Computed values

Task: estimate the r²SCAN result for Zn3Al (P-1).
Answer: volume 14.9 Å³ per atom

Q: What does HSE give for Cd2Zr3O8 (C2/m) (remark: doubtful)?
A: The hole mass (harmonic mean over directions) is 1.747 m_e.

Task: estimate the r²SCAN result for Y3GaC (Pm-3m).
Answer: energy of formation -0.66 eV per atom

Task: estimate the GGA-PBEsol result for ZnCdSn2O6 (R3) (remark: doubtful).
Answer: mean electronic relative permittivity 5.154 and long-wavelength refractive index (mean over directions) 2.270

Task: estimate the MACE-MPA-0 (machine-learned potential) result for TaNbW2 (Imm2).
Answer: volume 17.0 Å³ per atom

When NbB (Cmcm) is measured, the volume is 11.39 Å³/atom (diffraction).
Task: estimate the r2SCAN+SOC result for CrB-type NbB (Cmcm).
Answer: volume 11.4 Å³ per atom

Q: What does r²SCAN give for Cu3Ni3Sn2 (Fmmm) ((100) in-plane biaxial strain of +1.5%)?
A: The lowest optical phonon at the zone centre (negative if imaginary) is 46.02 cm⁻¹.

Task: estimate the HSE result for Er2CuAu (Fm-3m).
Answer: density of states within about 0.2 eV of the Fermi level 0.415 states/eV per atom, spin polarisation near the Fermi level -5.19 % and largest spin moment on one atom 3.020 μB